At the PET-OMat-S (machine-learned potential) level, theta-Ni2Si (P63/mmc) (at 5 GPa) shows a mean atomic volume of 10.7 Å³ per atom. In the lab, Ni2Si (P63/mmc) at ambient pressure shows a volume of 10.22 Å³/atom (diffraction).

According to DFT-PBEsol, nickel (Im-3m) has a density of 9.321 g/cm³, a ⟨dNN⟩ of 2.386 Å, a cell parameter a of 2.755 Å and a closest interatomic contact involving nickel of 2.386 Å. Experimentally, Ni (bcc, Im-3m) has a = 2.82 Å (film, for GaAs(001), epitaxial on GaAs(001), grown at 170 K). Experimentally, Ni (fcc, Fm-3m) has a density of 8.85 g/cm³.

According to rVV10, siderite (iron carbonate) (R-3c) (no spin) (remark: doubtful: it includes the strain energy of another functional's geometry) has a total energy with respect to the ferromagnetically initialised solution of 468.7 meV per Fe atom.

According to DFT-PBEsol, InGa2N3 (I-4m2) (+2% biaxial strain in the (001) plane) has a lowest optical phonon frequency at Γ (imaginary shown as negative) of 126.4 cm-1.

According to DFT-PBE, calcium fluoride (Fm-3m) has a mean atomic volume of 13.9 Å³ per atom. In experiments on it, the volume is 13.59 Å³/atom (298 K, diffraction).

At the GFN1-xTB (tight binding) level, CoNiSi4 (P4/mmm) (+1% biaxial strain in the (001) plane) shows a strain energy of 0.911 meV atom⁻¹ and an avg. in-plane stress (+ = tension) of 0.734 GPa.

At the DFT (LDA) level, a sheet of Nb2MoWS8 (remark: doubtful: the gap is so narrow that the bands may be crossed or inverted) shows a theoretical smallest direct gap of 0.176 eV.

According to HSE06@PBE, Ga3AlN4 (P-43m) has a theoretical band gap Eg of 3.64 eV. Experimentally, Al0.25Ga0.75N (alloy, amorphous) has an optical gap of 4.1 eV (film, from transmission cutoff near 300 nm, UV-visible transmission).

At the DFT-PBEsol level, Tl3GeF7 (P4/mbm) (+1.6% biaxial strain in the (001) plane, other dimensions held) shows a strain energy of 1.029 meV atom⁻¹ and an avg. in-plane stress (+ = tension) of 0.986 GPa.

At the DFT (r2SCAN) level, orthorhombic zinc silicon nitride shows a cell parameter a of 5.237 Å, a b-axis lattice constant of 6.257 Å, a length of lattice vector c of 5.025 Å, a density of 4.900 g/cm³, a ⟨dNN⟩ of 1.813 Å and a shortest Si–neighbor distance in the first coordination shell of 1.735 Å. In the lab, it shows a = 5.246, b = 6.28, c = 5.022 Å (powder XRD, on the paper's own axes).

At the r2SCAN+rVV10 level, AlPN2 (Pmma) shows a theoretical band gap Eg of 0.00 eV.

According to DFT-PBEsol, SnGe (P3m1) has an electronic DOS in a window of about ±0.2 eV centered on the Fermi energy of 0.120 states/eV per atom.

At the DFT (LDA) level, tetragonal germanium disulfide (I-42d) (-1.5% biaxial strain in the (110) plane) shows a mean atomic volume of 21.4 Å³ per atom. Experiment gives unstrained GeS2 (I-42d) a volume of 22.88 Å³/atom (diffraction).

At the DFT-PBEsol level, CdHgTe2 (R3m) shows a density of 6.900 g/cm³, a ⟨dNN⟩ of 2.808 Å, a cell parameter a of 4.593 Å, a length of lattice vector c of 22.46 Å and an average distance from the Hg site to its 4 nearest neighbors of 2.817 Å.

According to PBE+SOC, a two-dimensional crystal of ordered GaSe0.5S0.5 (+1% biaxial strain in its plane) has an electron band mass of 0.19 mₑ.

According to DFT-PBE, Fe6SnAs (P-6m2) (-1% biaxial strain in the (0001) plane) has an electronic DOS in a window of about ±0.2 eV centered on the Fermi energy of 0.622 states/eV per atom, a spin polarisation near the Fermi level of -9.24 %, a maximum spin magnetic moment on a single atom of 2.413 μB, a strain energy of 1.915 meV atom⁻¹ and an avg. in-plane stress (+ = tension) of -2.399 GPa.

According to rSCAN, NaFeSn2O6 (C2/c) (spins ferromagnetic) has a maximum spin magnetic moment on a single atom of 4.087 μB.

At the DFT-PBEsol level, Sr2AlNbO6 (I4/m) shows a heat of formation of -3.10 eV/atom.

At the PET-MAD-S 1.6 (machine-learned potential) level, NbW3C2N2 (Pmm2) shows a lowest optical phonon frequency at Γ (imaginary shown as negative) of 141.9 cm-1.

According to HSE06@PBE, CdGa2GeN4 (I-4) (-0.75% biaxial strain in the (001) plane) has a theoretical smallest direct gap of 2.103 eV.

According to PET-OMat-S+D3(BJ) (machine-learned potential), vanadyl phosphate (C2/m) has a relative energy E_rel (reference: C2/c structure) of -29.28 meV atom⁻¹.

At the GLLB-SC level, ordered WS0.25Te1.75 (Pm) shows a theoretical smallest direct gap of 1.027 eV.

At the MACE-MPA-0 (machine-learned potential) level, calcite-type manganese carbonate (+1% biaxial strain in the (10-10) plane) shows a strain energy of 0.997 meV atom⁻¹ and an avg. in-plane stress (+ = tension) of 1.445 GPa.

According to DFT-PBE, CaPbGe2O6 (P4/mmm) has a theoretical band gap Eg of 0.00 eV.

According to Stillinger-Weber (force field), a two-dimensional crystal of MoSTe has an in-plane ⟨Y2D⟩ of 75.23 N/m.

According to DFT (r2SCAN), Mg6Zn2GaN (P4/mmm) has a heat of formation of 0.07 eV/atom.

According to DFT-PBEsol, ZnGeCSe (I212121) (remark: doubtful: the gap is so narrow that the bands may be crossed or inverted) has a theoretical smallest direct gap of 0.793 eV.

At the DFT-PBE level, Ni2AgSn (F-43m) shows a lowest optical phonon frequency at Γ (imaginary shown as negative) of 123.4 cm-1.

According to DFT-PBE, Ti2Si (R-3m) has an electronic DOS in a window of about ±0.2 eV centered on the Fermi energy of 0.534 states/eV per atom, a Hill shear modulus of 33.34 GPa, a VRH Young's modulus of 90.11 GPa, a C11 of 113.7 GPa, a C12 of 90.34 GPa and a C13 of 88.40 GPa.

At the DFT-PBE level, ordered Sc0.5Ga0.5N (P4/mmm) shows a cell parameter a of 3.120 Å, a length of lattice vector c of 4.451 Å, a density of 5.467 g/cm³ and a ⟨dNN⟩ of 2.206 Å.

According to DFT-PBE, vanadium(II) fluoride (P42/mnm) (-0.5% biaxial strain in the (001) plane) has an electron band mass of 0.58 mₑ.

According to DFT-PBEsol, Sn3SeTe2 (I4/mmm) has a cell parameter a of 4.375 Å, a length of lattice vector c of 18.52 Å, a density of 6.465 g/cm³, a ⟨dNN⟩ of 3.028 Å, a shortest Se–neighbor distance in the first coordination shell of 2.960 Å and a first-shell Se bond distance (max.) of 3.094 Å.